Simulation summary

| Crystal | Symmetry | System | expt. | Functional | Remark | Result |
|---|---|---|---|---|---|---|
| NaLi2AsBr6 | R-3 | - | - | PBEsol | - | frequency of the lowest Γ-point optical mode (negative values denote imaginary frequencies) 63.76 cm⁻¹; mean clamped-ion dielectric constant 4.097; polarization-averaged long-wavelength refractive index 2.024; birefringence Δn (n_e − n_o) -0.250 |
| cubic perovskite CsHgF3 | Pm-3m | - | - | GLLB-SC | doubtful | directionally averaged hole effective mass (harmonic mean) 0.686 m₀ |
| Ca2SnSe2S | Imm2 | (001) biaxial strain, ε = +2.25% | - | LDA | - | volume 25.1 Å³ per atom |
| SrCu2Al3 | P6/mmm | - | - | MS2 | doubtful: it includes the strain energy of another functional's geometry | E_f -0.28 eV atom⁻¹ |
| In2B2NSb3 | P3m1 | - | - | HSE06 | - | N(E) within ~0.2 eV of E_F 0.124 states/eV per atom |
| AgAlS2 | R3m | - | - | LDA | doubtful: it includes the strain energy of another functional's geometry | E − E(R-3m) 29.93 meV atom⁻¹ |
| AgCuC2 | C2/m | lattice fixed to that of AgCuO2 | - | AM05 | - | calculated energy gap 0.00 eV |
| Te2AsPI2 | Pm | - | - | r2SCAN+rVV10 | doubtful: it includes the strain energy of another functional's geometry | ΔH_mix relative to TeAsI (P3m1) and TePI (P3m1) -0.64 meV atom⁻¹ |
| HgGaS2 | I4/mcm | lattice fixed to that of InGaS2 | - | r²SCAN | - | N(E) within ~0.2 eV of E_F 0.299 states/eV per atom |
| Mo3N | P-6m2 | - | - | WC | - | N(E) within ~0.2 eV of E_F 1.171 states/eV per atom; average v_F 2.820 10⁵ m/s |
| Be4Se3O | P-43m | [110] axis strained uniaxially by +2% | - | GFN1-xTB (tight binding) | - | volume 14.9 Å³ per atom |
| Sn2TiSe4Te2 | C2/m | - | - | rev-vdW-DF2 | doubtful: it relaxed to a cell whose proportions differ from the given one's by over 8% | E_f -0.47 eV atom⁻¹ |
| Cu2TiAs2 | P-3m1 | - | - | HSE06 | without LO-TO splitting | top zone-centre optical mode 225 cm⁻¹ |
| Ti3Mo3Ge2Si | P-62m | - | - | PET-MAD-S 1.6 (machine-learned potential) | - | bulk modulus B_0 168 GPa |
| 3R-MoS2 | R3m | pressure: 4 GPa | - | HSE06+D3(BJ) | - | calculated lowest direct bandgap 2.454 eV |
| Nb3Ir | Pm-3n | -0.5% biaxial strain in the (001) plane | unstrained Nb3Ir (Pm-3n): volume 16.92 Å³/atom (diffraction) | HSE06 | - | volume 16.7 Å³ per atom |
| Zr3GeO8 | I-42m | - | - | PBEsol | - | calculated energy gap 4.06 eV |
| ZrTaWMo | Pm | - | - | EAM (force field) | - | Hill shear modulus 85.66 GPa; isotropic Young's modulus in the Voigt–Reuss–Hill (VRH) scheme 226.1 GPa; Poisson's ratio (Hill) 0.320; longitudinal wave velocity of the polycrystalline aggregate 4.991 km s⁻¹; shear sound speed (polycrystalline) 2.569 km s⁻¹; Debye temperature from elastic constants 328.9 K |
| BaLaTe2 | R-3m | - | - | r²SCAN | - | N(E) within ~0.2 eV of E_F 0.515 states/eV per atom; average v_F 5.177 10⁵ m/s |
| NaLuPo2 | R-3m | +0.8% uniaxial strain along [11-20] | - | vdW-DF-C09 | - | strain-induced change in total energy 0.368 meV atom⁻¹; uniaxial stress (tension positive) 0.420 GPa |
| LuTi2Ga4 | I4/mmm | - | - | r²SCAN | - | frequency of the lowest Γ-point optical mode (negative values denote imaginary frequencies) 79.86 cm⁻¹ |
| Na2SrGeCl6 | R3 | - | - | evGW0@PBEsol | - | calculated energy gap 6.27 eV |
| Ta2TiN3 | P-62c | - | - | WC | doubtful: it includes the strain energy of another functional's geometry | E_f -1.71 eV atom⁻¹ |
| SrScSb | P4/nmm | - | - | r²SCAN | doubtful | 300 K lattice-scattering resistivity in the basal plane 113.1 micro-ohm cm; phonon-limited electrical resistivity ρ_c at 300 K 130.7 micro-ohm cm; λ 0.328; electron MFP at 300 K 4.394 nm |